| Formula | Space group | System | expt. | Theory | Remark | Result |
|---|---|---|---|---|---|---|
| Fe₃V₃Mo₂O₁₈ | #11 | - | - | r2SCAN | - | formation energy -2.11 eV per atom |
| Cs₃BiF₆ | #14 | - | - | r2SCAN | - | magnetic moment 0.00 μB per atom |
| K₂NaRhF₆ | #225 | element: K, temperature: 600, vacancies: 2 | - | PET-MAD, by classical dynamics | an upper limit | log10 of K's tracer diffusion coefficient (or its upper limit) at 600 K with 2% of its sites empty, in dynamics under a universal potential -7.78 cm²/s; log10 of K's ionic conductivity (or its upper limit) at 600 K with 2% of its sites empty, in dynamics under a universal potential -3.18 S/cm |
| BaPdZnAs₂ | #139 | - | - | PBE | - | volume 23.2 Å³ per atom |
| Na₂TiS₃ | #12 | - | - | rev-vdW-DF2 | - | volume 19.4 Å³ per atom |
| Cs₂NiFeO₄ | #82 | - | - | r2SCAN+U | - | magnetic moment 0.25 μB per atom |
| Na₂TiTeO₆ | #148 | - | - | r2SCAN | - | density 4.26 g/cm³; energy above competing phases -39 meV/atom; cohesive energy 4.74 eV/atom |
| AlSb2Te2BrCl4 | C2/c | - | - | r2SCAN+rVV10 | - | calculated band gap 0.82 eV |
| HgCoGeS₄ | #121 | - | - | r2SCAN | - | volume 22.3 Å³ per atom |
| Nb₆InSn | #200 | - | - | PBE | - | volume 18.8 Å³ per atom |
| K2Ca3Ge8 | P1 | - | - | r2SCAN | - | formation energy -0.40 eV per atom |
| RbLuMnTe₃ | #63 | - | - | r2SCAN+rVV10 | - | bulk modulus 24 GPa |
| NaGd₂CF₃ | #160 | - | - | PBE | - | largest atomic moment 6.85 μB; magnetisation 0.00 T; lead of parallel spins over the best other order -2 meV per magnetic atom |
| Cs3PO3Se | P21/m | - | - | r2SCAN | - | density 4.45 g/cm³; energy above competing phases -37 meV/atom; cohesive energy 4.14 eV/atom |
| LiIn₂AlS₅ | #4 | - | - | PBE | - | volume 24.4 Å³ per atom |
| HfMnIr₂ | #123 | - | - | r2SCAN | - | density 16.45 g/cm³; energy above competing phases -75 meV/atom; cohesive energy 6.80 eV/atom; states at Fermi level 0.29 per eV per atom |
| RbPbBiFe2S6 | C2/m | - | - | r2SCAN | - | magnetic moment 0.00 μB per atom |
| SmAg₂Ge₂ | #139 | - | - | r2SCAN | - | volume 20.0 Å³ per atom |
| NaTl2BiF6 | C2/c | - | - | r2SCAN+rVV10 | - | bulk modulus 35 GPa |
| Rb₂TiVF₆ | #12 | - | - | r2SCAN+U | - | volume 17.1 Å³ per atom |
| NaCrH4 | C2/c | - | - | r2SCAN | - | calculated band gap 1.63 eV |
| Nd₂AlO₃N | #107 | - | - | PBE | 4f moments left out | magnetic moment 0.00 μB per atom |
| half-Heusler NbIrSn | - | - | - | r2SCAN | - | magnetic moment 0.00 μB per atom |
| Ba3Er4O9 | R3 | - | - | HSE06 | - | formation energy -3.34 eV per atom |
| Ba₂Ge | #62 | - | - | HSE06 | - | calculated band gap 0.30 eV |
| Tl₂Pb₂Te₃ | #43 | - | - | r2SCAN+rVV10 | - | formation energy -0.40 eV per atom |
| MnFeF6 | C2/c | element: Mn | - | PBEsol+U+V (U and V by linear response) | - | largest moment of an atom by PBEsol+U+V 3.94 μB |
| BiMnO3 | P21/c | - | BiMnO3 (monoclinic distorted perovskite, C2/c): saturation moment per atom = 0.784 μB (magnetization) | r2SCAN+U | - | magnetic moment 0.80 μB per atom |
| RbCeGa8 | Cmmm | - | - | r2SCAN | - | formation energy -0.33 eV per atom |
| NaLiC2O4 | P1 | - | - | HSE06 | - | volume 11.8 Å³ per atom |
| CrFe₂AlGe₂ | #65 | double counting: fixed, kelvin: 600 | - | PBEsol+DMFT at 600 K with a fixed double counting, paramagnetic | - | paramagnet's gap by DMFT 0.0 eV; mass enhancement by DMFT 3.2; electronic heat capacity coefficient γ by DMFT, per formula unit 86.1 mJ/(mol K²); lasting local moment by DMFT 1.7 μB; instantaneous local moment by DMFT 2.55 μB |
| CaPtGe | #198 | - | CaPtGe (Pnma): volume = 19.59 Å³/atom (diffraction) | r2SCAN | - | volume 22.4 Å³ per atom |